Simulation summary

* tetragonal CSiTi2 (P4/mmm), -1% [100] uniaxial strain: r²SCAN softest optical mode frequency at q = 0 (negative if unstable) -75.66 cm⁻¹
* orthorhombic Ag2Cs2S4Ti (C222): HSE cell volume per atom 28.9 Å³/atom; vs observed: Ag2Cs2S4Ti (P42/mcm): volume = 27.35 Å³/atom (153 K, diffraction)
* diamond (carbon), shear strain of +1.5% between the [110] and [001] directions: r²SCAN elastic strain energy 2.332 meV atom⁻¹, σ_shear 8.781 GPa
* tetragonal PtRh2Ti3 (P4/mmm): GGA-PBEsol cell volume per atom 14.6 Å³/atom
* Hf4FeNi (P4/mmm), on the lattice of Ti4FeNi: r²SCAN mean nearest-neighbor separation 2.566 angstrom, mean bond length between the Hf site and its 14 nearest neighbours 2.838 angstrom
* monoclinic LaS4Tl2Y (P2/m), +0.8% biaxial strain parallel to (001): r²SCAN maximum first-shell S–neighbour separation r_max 3.333 angstrom, ε⊥ (normal to the (001) plane) -0.666 %
* tetragonal AgNbZn2 (P4/mmm): LDA heat of formation -0.09 eV per atom
* rhombohedral ordered Sn0.25Si0.25Ge0.5 (R3m), +3% biaxial strain parallel to (0001): r²SCAN calculated energy gap 0.00 eV
* orthorhombic Al2CNTi2 (Imm2): r2SCAN+SOC heat of formation -0.65 eV per atom
* hexagonal ordered GaTe0.5S0.5 (P6_3mc), external pressure of 4 GPa: DD-r2SCANH calculated energy gap 1.29 eV
* monoclinic I4InNaRb2 (P2/m): N12-SX calculated minimum direct band gap 3.667 eV
* orthorhombic MgMn2O3 (Immm), fixed MgCu2O3 cell: PBEsol+DMFT maximum dynamically screened moment of a d shell in the paramagnetic state 4.812 μ_B, maximum instantaneous local moment of a d shell 4.830 μ_B
* InSbO4 (P21/c): HSE heat of formation -1.54 eV per atom
* orthorhombic Ba2O4Pd (Cmmm): GGA-PBEsol heat of formation -1.69 eV per atom
* Al6PAs4Sb (Pmm2): r²SCAN transverse acoustic velocity vT in polycrystalline form 3.459 km s⁻¹, Debye temperature from elastic constants 399.7 K
* rhombohedral HgSeTe3Zn3 (R3m), external pressure of 1 GPa: Stillinger-Weber (force field) softest optical mode frequency at q = 0 (negative if unstable) 35.61 cm⁻¹